Calculated properties

Ag2Se3Si in Cmc21, orthorhombic was studied in DD-r2SCANH, where its computed minimum vertical band gap equals 2.003 eV.

MgZn2O3 (magnesium zinc oxide) in P3m1, trigonal was studied in BEEF-vdW, where its computed minimum vertical band gap equals 1.394 eV. As measured, MgZn2O3 (alloy, P63mc) has a band gap of 3.99 eV (film, optical transmission).

Within DD-RSH-CAM, In3P3S3Tl2 in Pm, monoclinic is found to have a computed minimum vertical band gap of 1.333 eV.

ordered Ga0.2Al0.8N in R3m, rhombohedral (at 2 GPa) was studied in r2SCAN, where its computed minimum vertical band gap equals 3.833 eV.

Within HISS, CuIn3Sb2Te2 in P-4m2 (-1% uniaxial strain along [100]) is found to have a computed minimum vertical band gap of 0.886 eV, an E(ε) − E(0) of 0.685 meV/atom and a uniaxial tensile stress (negative in compression) of -0.683 GPa.

Within HSE06, Ge2InO7Sc in C2, monoclinic is found to have a computed minimum vertical band gap of 4.769 eV.

Within LDA, CuInGa4S8 (copper indium gallium sulfide) in P-42m, tetragonal (on the lattice of CuInGa4Se8) is found to have a computed minimum vertical band gap of 0.421 eV.

Within HSE06, GaAl2N3 (gallium aluminum nitride) in Imm2, orthorhombic (-1% biaxial strain in the (001) plane) is found to have a computed minimum vertical band gap of 4.650 eV. As measured, GaAl2N3 (alloy, P63mc) has a band gap of 4.87 eV (film, optical transmittance and reflectance).